Computed values

Within r²SCAN+rVV10, monoclinic Ag12Cd6Sn4TaMoTe12Se12 [C2] is found to have a shear modulus of 11 GPa and a Young's modulus of 30 GPa. Within r²SCAN, the (11-20) surface of Co3Ni2BeGe3 [P63/mcm] is found to have a surface energy of 1.49 J/m². Within r²SCAN, cubic Mg2NiRh [Fm-3m] is found to have a volume of 14.2 Å³ per atom. Within r²SCAN+rVV10, Sc2Te3 [C2/m] is found to have a density of 5.26 g/cm³, a cohesive energy of 4.57 eV/atom and a states at Fermi level of 0.125 per eV per atom. Measurements on Sc2Te3 (phase not stated) find a density of 5.29 g/cm³ and a cohesive energy of 4.38 eV per atom (heats of formation). Within r²SCAN, rhombohedral Nb9Ga4C8 [R-3m] is found to have a density of 7.38 g/cm³, an energy above competing phases of 35 meV/atom, a cohesive energy of 6.72 eV/atom and a states at Fermi level of 0.36 per eV per atom. Within r²SCAN+rVV10, trigonal tantalum diselenide (TaSe2) [P-3] is found to have a volume of 22.5 Å³ per atom. In the lab, TaSe2 (P63/mmc) shows a volume of 21.75 Å³/atom (diffraction). Within r²SCAN+U+rVV10, tetragonal YMoSbO6 [P-421m] is found to have a magnetic moment of 0.00 μB per atom. triclinic AgVMoTeO8 [P-1] was studied in HSE, where its calculated least direct gap equals 3.53 eV.